formula & symmetry & method & remark & result & experiment \\
\hline
Ba2SSe3Ti & Immm & HSE06 + spin-orbit coupling & - & intrinsic a-axis thermopower at 300 K -546 μV/K; intrinsic a-axis thermopower at 600 K -275 μV/K; intrinsic a-axis thermopower at 900 K -190 μV/K; b-axis Seebeck coefficient αb (undoped, T = 300 K) -417 μV/K; b-axis Seebeck coefficient αb (undoped, T = 600 K) -203 μV/K; b-axis Seebeck coefficient αb (undoped, T = 900 K) -140 μV/K & - \\
BaO8P2Sn & P-3 & r2SCAN meta-GGA & - & average frequency weighted by the Ba partial VDOS 82 cm⁻¹; average frequency weighted by the Sn partial VDOS 215 cm⁻¹; average frequency weighted by the P partial VDOS 650 cm⁻¹; average frequency weighted by the O partial VDOS 507 cm⁻¹ & - \\
holmium(III) hydride & P-3c1 & r2SCAN meta-GGA & In frozen waves, with the same functional and other k-points, the mode nearest to the one at 294i cm⁻¹ lies at 255i, so that frequency is doubtful & incompressibility 87 GPa & bulk modulus 87 GPa (compression in silicone oil) \\
CFMgO3Rb & P-62m & r2SCAN meta-GGA & - & powder SHG coefficient 0.53 pm/V; maximum SHG coefficient d for parallel pump and harmonic polarizations 0.77 pm/V; Miller's delta 0.222 pm/V & - \\